At the r2SCAN meta-GGA level, bismuth magnesium oxide (Bi2MgO5) in No. 61 shows a theoretical band-gap energy of 0.97 eV.
In the lab, Sb2S3 (Pnma) shows a band gap of 1.7 eV (antimonite). According to G0W0 with spin-orbit coupling, orthorhombic Sb2S3 has a theoretical band-gap energy of 1.85 eV.
According to HSE06 hybrid DFT, manganese vanadium oxide (Mn2VO5) in No. 62 has a theoretical band-gap energy of 1.17 eV.
At the r2SCAN+U level, SrCo2(PO4)2 in P-3 shows a theoretical band-gap energy of 4.04 eV.
According to HSE06 hybrid DFT, MgHgTe2 in I-42d has a theoretical band-gap energy of 1.55 eV.
According to TASK, TaBO4 in No. 141 has a theoretical band-gap energy of 4.67 eV.
At the r2SCAN+U level, K2Fe2O(BO3)2 in No. 150 shows a theoretical band-gap energy of 3.34 eV.
At the HSE06 hybrid DFT level, calcium silver gallium telluride (Ca2AgGaTe4) in No. 121 shows a theoretical band-gap energy of 2.15 eV.
At the HSE06 hybrid DFT level, cesium neodymium mercury selenide (CsNdHgSe3) in No. 63 (remark: 4f levels left out) shows a theoretical band-gap energy of 2.26 eV.
According to DD-r2SCANH with spin-orbit coupling, BaNiO3 in P63cm has a theoretical band-gap energy of 3.63 eV.
According to HSE06 hybrid DFT, Rb2SiAs2 in No. 72 has a theoretical band-gap energy of 1.70 eV.
At the HSE06 hybrid DFT level, Pr2MgGeO6 in R-3 (remark: 4f levels left out) shows a theoretical band-gap energy of 6.15 eV.
According to HSE06 hybrid DFT, InSiS3 in R-3 has a theoretical band-gap energy of 2.21 eV.
At the HSE06 hybrid DFT level, ordered AgGa0.5Al0.5O2 in No. 164 shows a theoretical band-gap energy of 2.42 eV.
At the TASK level, potassium cadmium arsenide (KCdAs) in No. 129 shows a theoretical band-gap energy of 1.38 eV.
In the lab, GaN (P63mc) shows a band gap of 3.36 eV (hexagonal, 300 K). According to DFT (PBEsol), hexagonal GaN has a theoretical band-gap energy of 1.88 eV.
At the HSE06 hybrid DFT level, calcium terbium sulfide (CaTb2S4) in No. 122 (remark: 4f levels left out) shows a theoretical band-gap energy of 3.06 eV.
In experiments on ScPO4 (I41/amd), the optical gap is 7.0 eV (single crystal, excitonic). According to HSE06 hybrid DFT, zircon-type ScPO4 has a theoretical band-gap energy of 6.75 eV.
At the HSE06 hybrid DFT level, Ag2GaAlSe4 in I-4 shows a theoretical band-gap energy of 1.84 eV.
According to r2SCAN+rVV10, the Mn-Fe-Al compound MnFeAl in No. 129 has a theoretical band-gap energy of 0.00 eV.
In experiments on TlInS2 (monoclinic layered, C2/c), the band gap is 2.23 eV (300 K, optical measurements). According to r2SCAN+rVV10, TlInS2-III in No. 194 has a theoretical band-gap energy of 0.55 eV.
At the r2SCANh level, double perovskite Ba2InSbO6 shows a theoretical band-gap energy of 2.64 eV.
According to HSE06 hybrid DFT, double perovskite Ca2ScSbO6 has a theoretical band-gap energy of 5.78 eV.
According to HSE06 hybrid DFT, MgNiBr4 in C2/m has a theoretical band-gap energy of 3.65 eV.